Simulation summary

ZrSnSe4, nanosheet, in-plane strain: +1.5%, biaxial / PBE+rVV10L / vacuum work function 6.00 eV
Ge2BiGaTe5 in P3m1 / DFT-LDA / V/N 26.9 Å3/atom
CsFeAs3O9 in P-6c2 / PBE+U / largest on-site spin moment 4.200 Bohr magnetons
Cd5HgS5Se in P3m1, under 0.5 GPa / DFT (PBE) / V/N 26.5 Å3/atom
Ge3Si3C in Cm, uniaxial strain ε = +2% along [001] / GFN1-xTB (tight binding) / density of states within about 0.4 eV of the Fermi energy 0.107 states/eV per atom
Pb2ZrSnO6 in P4mm / DFT (PBEsol) / electron band mass 0.37 m0
SbSe in P6_3/mmc / DFT (PBE) (remark: doubtful: it includes the strain energy of another functional's geometry) / heat of formation 0.03 eV/atom
MoZrSe4 in P-6m2, (0001) in-plane biaxial strain of -1% / GFN1-xTB (tight binding) (remark: doubtful: it relaxed to a cell whose proportions differ from the given one's by over 8%; without LO-TO splitting) / highest optical phonon frequency at Γ 273 cm^-1
CdHgZn3S5 in R3m, (0001) in-plane biaxial strain of -0.8% / r2SCAN meta-GGA / cell length a 3.901 Å / lattice constant c 49.33 Å / volumetric mass density 5.130 g/cm3 / mean nearest-neighbour (NN) spacing 2.382 Å / d_min(Cd–first shell) 2.493 Å / maximum first-shell bond length around cadmium 2.510 Å
W4SSe7 in Cm, +3% uniaxial strain along [100] / PET-MAD-S 1.6+D3(BJ) (machine-learned potential) / V/N 21.0 Å3/atom
CoPd3 in P4/mmm / EAM (force field) / V/N 14.2 Å3/atom
TaNbC2 in P-6m2 / WC / density of states within about 0.2 eV of the Fermi energy 0.432 states/eV per atom / mean Fermi velocity ⟨vF⟩ 6.123 10⁵ m/s
NiAg in R-3m / EAM (force field) / lowest optical-branch frequency at the BZ center (negative for an imaginary mode) 94.08 cm^-1
zinc blende mercury selenide, (111) in-plane biaxial strain of +1.2% / Stillinger-Weber (force field) / lowest optical-branch frequency at the BZ center (negative for an imaginary mode) 212.5 cm^-1
CoPtNi6 in P4/mmm / DFT (PBEsol) / magnetization M 0.75 μB/atom
ScAlO3 (scandium aluminate) in R3c / DFT (PBEsol) (remark: doubtful) / electron band mass 2.73 m0
CuAuO2 in R-3m / RPBE (remark: doubtful: it includes the strain energy of another functional's geometry) / heat of formation 0.08 eV/atom
SrSnNbTiO6 in F-43m, under 5 GPa / DFT (PBE) / V/N 12.5 Å3/atom
half-Heusler VFeSb / MACE-MPA-0+D3(BJ) (machine-learned potential) (remark: without LO-TO splitting) / highest optical phonon frequency at Γ 234 cm^-1
CuAlW2O8 in C2/c / DFT (PBEsol) / heat of formation -2.16 eV/atom
CoAu2Cu3 in P2/m, ε_biax = +1% in the (001) plane, all other strains zero / DFT (PBE) (remark: doubtful) / E_strained − E_unstrained 2.695 meV atom⁻¹
KScZr2O6 in I-42m, lattice parameters set to KScTi2O6 values / DFT (PBEsol) / mean nearest-neighbour (NN) spacing 2.044 Å / mean bond length between the Zr site and its 6 nearest neighbours 1.986 Å
Bi5SbSe4Te5 in Cm / GFN1-xTB (tight binding) / lowest optical-branch frequency at the BZ center (negative for an imaginary mode) 28.07 cm^-1
Na2Ti2Sb2O in I4/mmm, -2.4% biaxial strain in the (001) plane / MACE-MPA-0 (machine-learned potential) / V/N 19.9 Å3/atom [measured: unstrained Na2Ti2Sb2O (I4/mmm): volume 20.40 Å³/atom (diffraction)]